First-principles data

Ta3Si5 in No. 123, pressurized to 10 GPa / PW91 / DOS near E_F (about ±0.2 eV): 0.743 states/eV per atom
Al2Ge2O7 in No. 15 / GGA-PBE / crystal density: 3.947 g/cm^3 / average distance from each atom to its closest neighbor: 1.759 Å / lattice parameter along the a axis: 7.285 Å / b-axis lattice constant: 7.826 Å / c: 9.817 Å / β (conventional cell): 110.6 °; vs lab value: a = 7.132, b = 7.741, c = 9.702 Å (diffraction structure refinement, on the paper's own axes)
In2GaP2Sb in No. 156 / PET-OMAD-S (machine-learned potential) / E_form: -0.11 eV/atom
Sb2SSeTe, 2D slab, strained +3% along both in-plane axes / r2SCAN+D3(BJ) / energy relative to the unstrained structure: 13.68 meV/atom / average in-plane stress σ_2D (+ tensile, − compressive): 2.630 N/m
PbCdSSe in P3m1 / PET-MAD-S 1.6 (machine-learned potential) / lowest q = 0 optical phonon frequency ν_opt (minus sign if imaginary): -30.60 cm^-1
CuCa2GaSe4 in No. 121 / PET-OMat-S (machine-learned potential) (remark: without LO-TO splitting) / highest-frequency Γ mode without LO–TO splitting: 230 cm^-1
Ru in No. 229, pressurized to 4 GPa / MACE-MPA-0 (machine-learned potential) / relative enthalpy ΔH (vs. HCP): 637.2 meV/atom
Ge3Sn in No. 11, +1.6% isotropic strain within the (001) plane / optB88-vdW / DOS near E_F (about ±0.2 eV): 0.136 states/eV per atom
BaSr2Hf3O9 in P4/mmm / GGA-PBEsol / electron effective mass m*: 0.46 m₀
Rh2Sb in Fm-3m / MACE-MPA-0 (machine-learned potential) / polycrystalline longitudinal sound velocity: 4.615 km s⁻¹ / polycrystalline transverse sound velocity: 2.206 km s⁻¹ / Debye temperature derived from elastic moduli: 280.7 K
CsNaCd8Bi6 in No. 47, (001) plane strained biaxially by +1.5%, remaining dimensions unchanged / GGA-PBE / DOS near E_F (about ±0.4 eV): 0.286 states/eV per atom / mean in-plane stress (negative in compression): 0.674 GPa
WMoTe4, 2D slab / PBE+U / lowest q = 0 optical phonon frequency ν_opt (minus sign if imaginary): 66.72 cm^-1
SnPbS2 in No. 123 / DFT-LDA / E_form: -0.58 eV/atom
FeAg in No. 65 / GGA-PBE / DOS near E_F (about ±0.2 eV): 0.809 states/eV per atom / Fermi-surface average of v_F: 3.914 10⁵ m/s / largest atomic spin magnetic moment: 2.800 μ_B
VNbTe5 in No. 38 / GGA-PBE / magnetic moment per atom: 0.29 μB per atom
Ti3AlGe2 in No. 194 / PET-MAD-S 1.6 (machine-learned potential) (remark: without LO-TO splitting) / highest-frequency Γ mode without LO–TO splitting: 364 cm^-1